formula & symmetry & expt. & functional & E$_{f}$ [eV per atom] \\
\hline
monoclinic CsH$_{2}$PO$_{4}$ & P2$_{1}$/m & formation enthalpy = -374 kcal/mol (298 K) & LAK & -1.97 \\
monoclinic In$_{4}$(P$_{2}$S$_{6}$)$_{3}$ & P2$_{1}$/c & - & rev-vdW-DF2 & -0.39 \\
schreibersite (Fe$_{3}$P) & - & formation enthalpy = -39 kcal/mol (298 K) & DFT-LDA & -0.37 \\
tetragonal NbIr & P4/mmm & - & HSE06 hybrid DFT & -0.65 \\
hexagonal FeGe & - & - & revTPSS & -0.18 \\
rock-salt TaN & - & TaN (phase not stated): formation enthalpy = -252.3 kJ/mol (298 K) & BEEF-vdW & -0.74 \\
MgBr2 & P-3m1 & formation enthalpy = -1.811 eV/atom (hexagonal, 298 K) & HSE06 hybrid DFT & -1.66 \\
AlB2-type UB$_{2}$ & - & formation enthalpy = -164.4 kJ/mol (298.15 K, fluorine combustion calorimetry) & DFT (PBEsol) & -0.60 \\
orthorhombic BaFe$_{2}$Se$_{3}$ & Pnma & - & MS2 & -0.94 \\
HfRh3 & Pm-3m & - & BEEF-vdW & -0.74 \\
α-BeCl$_{2}$ & Ibam & formation enthalpy = -490.8 kJ/mol (orthorhombic, 298 K) & BEEF-vdW & -1.55 \\
trigonal Ca(OH)$_{2}$ & P-3m1 & formation enthalpy = -986.1 kJ/mol (298.15 K, assessed experimental reference value) & optB88-vdW & -2.03 \\
orthorhombic GdNi & Cmcm & formation enthalpy = -60 kJ/mol (298 K, high temperature calorimetry) & rev-vdW-DF2 & -0.45 \\
hexagonal Mo$_{5}$Ge$_{3}$ & P6$_{3}$/mcm & - & revPBE+D3 & -0.11 \\
C40 NbSi2 & P6222 & formation enthalpy = -138.1 kJ/mol, or -0.4771 eV/atom (hexagonal, 298 K) & rev-vdW-DF2 & -0.54 \\
cubic GaSb & - & formation enthalpy = -0.216 eV/atom (ZnS type, 298 K) & r2SCANh & -0.27 \\